Computed values

Within PET-MAD-S 1.6 (machine-learned potential), ScPtSn (space group P63mc) (remark: without LO-TO splitting) is found to have a highest optical phonon frequency at Γ of 239 cm⁻¹.
Within r2SCAN+rVV10, NiSiS3 (space group C2/m, monoclinic) (on the lattice of PdSiS3) (remark: without LO-TO splitting) is found to have a highest optical phonon frequency at Γ of 569 cm⁻¹.
Experiment gives unstrained WP2 (C2/m) a highest zone-centre phonon of 508 cm⁻¹ (single crystal, Raman scattering). Within r2SCAN meta-GGA, monoclinic tungsten diphosphide (+3% biaxial strain in the (100) plane, other dimensions held) (remark: without LO-TO splitting) is found to have a highest optical phonon frequency at Γ of 448 cm⁻¹.
Within HSE06 hybrid DFT, SnGa2Ni2 (space group P-3m1, trigonal) (-1.5% biaxial strain in the (0001) plane) (remark: without LO-TO splitting) is found to have a highest optical phonon frequency at Γ of 255 cm⁻¹.
Within PET-OMAD-S (machine-learned potential), GaYRb2Br6 (space group R-3, rhombohedral) (on the lattice of Rb2ScGaBr6) (remark: without LO-TO splitting) is found to have a highest optical phonon frequency at Γ of 195 cm⁻¹.
Measurements on Sc2O3 (Ia-3) find a highest zone-centre phonon of 669 cm⁻¹ (powder, Raman). Within GAM, scandium sesquioxide (space group C2/m, monoclinic) (remark: without LO-TO splitting) is found to have a highest optical phonon frequency at Γ of 641 cm⁻¹.
Si5CGe4 (space group R3m) (-2% uniaxial strain along [0001]) was studied in GGA-PBEsol (remark: without LO-TO splitting), where its highest optical phonon frequency at Γ equals 751 cm⁻¹.
NaBO2 (space group Cmc21) (+1.5% uniaxial strain along [010]) was studied in r2SCAN meta-GGA (remark: without LO-TO splitting), where its highest optical phonon frequency at Γ equals 1464 cm⁻¹.
Within r2SCAN meta-GGA, Al3CuAs2Te2 (space group P-4m2, tetragonal) (remark: without LO-TO splitting) is found to have a highest optical phonon frequency at Γ of 378 cm⁻¹.
TlHSiF6 (space group P1, triclinic) was studied in GGA-PBEsol (remark: without LO-TO splitting), where its highest optical phonon frequency at Γ equals 2989 cm⁻¹.
Within r2SCAN meta-GGA, NbHfO4 (space group I41md, tetragonal) (remark: without LO-TO splitting) is found to have a highest optical phonon frequency at Γ of 725 cm⁻¹.
Al2Ga3BAs6 (space group P3m1, trigonal) (+0.8% biaxial strain in the (0001) plane) was studied in GGA-PBEsol (remark: without LO-TO splitting), where its highest optical phonon frequency at Γ equals 618 cm⁻¹.
L12 Co3Pt was studied in EAM (force field) (remark: without LO-TO splitting), where its highest optical phonon frequency at Γ equals 278 cm⁻¹.
Within r2SCAN meta-GGA, MoInO4F (space group C2/m, monoclinic) (at 3 GPa) (remark: without LO-TO splitting) is found to have a highest optical phonon frequency at Γ of 1001 cm⁻¹.
Within MACE-MPA-0 (machine-learned potential), vanadium diantimonide (space group I4/mcm, tetragonal) (on the lattice of FeSb2) (remark: without LO-TO splitting) is found to have a highest optical phonon frequency at Γ of 206 cm⁻¹.
Within DFT-LDA, CsLiZnO2 (space group I-4m2) (remark: without LO-TO splitting) is found to have a highest optical phonon frequency at Γ of 541 cm⁻¹.